First-principles data

WMoSe4 (space group P-3m1), P = 3 GPa by rev-vdW-DF2 → electron effective mass m* 0.50 m₀
tausonite (strontium titanate), +2.4% biaxial strain parallel to (110) by PBE0 → calculated minimum direct band gap 4.181 eV; vs experiment: unstrained SrTiO3 (cubic perovskite, Pm-3m): smallest direct gap = 3.75 eV (Γ-Γ)
V2HfTa2C5 (space group Immm), -0.8% biaxial strain parallel to (010) by PBE (remark: doubtful: the k-mesh, or the interpolation on it, may be too coarse) → density of electronic states g(E) within roughly 0.2 eV on either side of the Fermi level 0.372 states/eV per atom
AlB2-type vanadium diboride, -0.8% uniaxial deformation along [1-100] by PET-OMat-S (machine-learned potential) → atomic volume 7.8 Å3/atom; vs experiment: unstrained VB2 (P6/mmm): volume = 7.82 Å³/atom (diffraction)
ZnSiN2 (space group R-3m), +1.8% shear strain between [0001] and [11-20] by GLLB-SC (remark: doubtful) → reciprocal of the direction-averaged inverse hole effective mass 0.769 m₀
CaCdSn2 (space group P4/mmm) by PET-OMat-S (machine-learned potential) → compression modulus 41 GPa
AlBN2 (space group Pmm2) by r2SCAN (remark: doubtful: it includes the strain energy of another functional's geometry) → heat of formation -0.99 eV atom⁻¹
CsCl-type LaHg (space group Pm-3m) by r2SCAN (remark: without LO-TO splitting) → highest phonon wavenumber at q = 0 (without LO–TO splitting) 73 cm-1
Mg2Zn2SSe3 (space group P3m1), +1% biaxial strain parallel to (0001) by PBEsol → a 4.079 angstrom, unit-cell parameter c 13.12 angstrom, ρ_calc 3.936 g/cm3, nearest-neighbor distance averaged over all atoms 2.445 angstrom, shortest Zn nearest-neighbour distance 2.326 angstrom, longest Zn–X distance (X = first-shell neighbor) 2.480 angstrom
HfV3O8 (space group Pmmm), +1.5% biaxial strain in the (001) plane by PBEsol → longest V–X distance (X = first-shell neighbor) 2.020 angstrom, strain along the (001) plane normal -0.671 %
Eu2TeSe (space group R-3m) by PBEsol (remark: doubtful) → density of electronic states g(E) within roughly 0.2 eV on either side of the Fermi level 0.445 states/eV per atom, spin polarisation near the Fermi level 87.88 %
Al4TeSe2S (space group P3m1) by SevenNet-l3i5+D3(BJ) (machine-learned potential) → lowest ω_opt(Γ) (< 0 if imaginary) 17.28 cm-1
Al3NP2 (space group C222), +2% uniaxial deformation along [100] by PBEsol → atomic volume 16.6 Å3/atom
iron triantimonide skutterudite by SevenNet-0 (machine-learned potential) → compression modulus 79 GPa; vs experiment: bulk modulus = 86 GPa (skutterudite (CoAs3 type), powder, high-pressure XRD)
AuHg (space group P63/mmc) by r2SCAN → atomic volume 23.1 Å3/atom
CdAl2O4 (cadmium aluminate) (space group Imma) by r2SCAN (remark: doubtful: it includes the strain energy of another functional's geometry) → relative energy vs. the Cmcm polymorph 109.2 meV per atom
NaAg2CrF6 (space group P21/c) by r2SCAN → max. atomic spin moment ms 2.870 Bohr magnetons
SrZrGaSb (space group Amm2), -1% uniaxial deformation along [100] by SevenNet-0 (machine-learned potential) (remark: doubtful: it relaxed to a cell whose proportions differ from the given one's by over 8%) → energy difference ΔE with respect to the unstrained lattice 0.366 meV per atom, applied uniaxial stress (σ > 0 for tension) -0.423 GPa
WAl5 (space group P6322) by r2SCAN → heat of formation -0.19 eV atom⁻¹
PbZnSSe (space group R3m) by PBEsol → reciprocal of the direction-averaged inverse hole effective mass 0.617 m₀
InAlAsSb (space group Pmm2), -3% biaxial strain parallel to (100) by PBE → energy difference ΔE with respect to the unstrained lattice 17.81 meV per atom, average in-plane stress (tensile positive) -3.124 GPa
AuCuO4Cl2, sheet by HSE06 → calculated minimum direct band gap 1.831 eV
MoSiC2 (space group P3m1) by WC (remark: doubtful: the average over energy may be far from the value at the Fermi level itself, and can even change the other way) → density of electronic states g(E) within roughly 0.2 eV on either side of the Fermi level 0.321 states/eV per atom
senarmontite (antimony trioxide), +1% biaxial strain parallel to (001) by r2SCAN+D3(BJ) → ρ_calc 5.648 g/cm3, nearest-neighbor distance averaged over all atoms 1.987 angstrom, shortest Sb nearest-neighbour distance 1.986 angstrom, longest Sb–X distance (X = first-shell neighbor) 1.989 angstrom, strain along the (001) plane normal -0.587 %; vs experiment: unstrained Sb2O3 (senarmontite, Fd-3m): density = 5.5 g/cm³ (298 K)